Q: What does r²SCAN give for the (01-12) surface of Tl6IrO12 in R-3?
A: The surface formation energy is 0.69 J m-2.

Q: What does HSE give for K2MnCl6 (potassium hexachloromanganate(IV)) in Fm-3m, #225?
A: The V/N is 26.5 Å³/atom.
As measured, K2MnCl6 (Fm-3m) has a volume of 24.92 Å³/atom (diffraction).

Q: What does r²SCAN give for Nd13Co18H24 (neodymium cobalt hydride) in P4/mmm, #123?
A: The V/N is 13.5 Å³/atom.

Task: estimate the HSE result for Sr5GeAs2 in P-1, #2.
Answer: total magnetic moment per atom 0.00 μB/atom

Task: estimate the r2SCAN+rVV10 result for ZnSbCl7 in C2/m, #12.
Answer: density 2.86 g cm⁻³, E_hull (compound itself excluded from the hull) 22 meV atom⁻¹ and cohesive energy Ec 2.58 eV per atom

Task: estimate the r²SCAN result for Fe5Pt2 in C2/m.
Answer: V/N 13.0 Å³/atom

Q: What does r²SCAN give for Ca5Fe6O14 (calcium iron oxide) in R-3, #148?
A: The density is 3.66 g cm⁻³, the E_hull (compound itself excluded from the hull) is 80 meV atom⁻¹ and the cohesive energy Ec is 5.40 eV per atom.

Q: What does HSE give for the Fr-Au compound FrAu in Pm-3m, #221?
A: The calculated smallest valence-to-conduction band separation at the same k-point is 1.83 eV and the calculated band gap with SOC is 1.08 eV.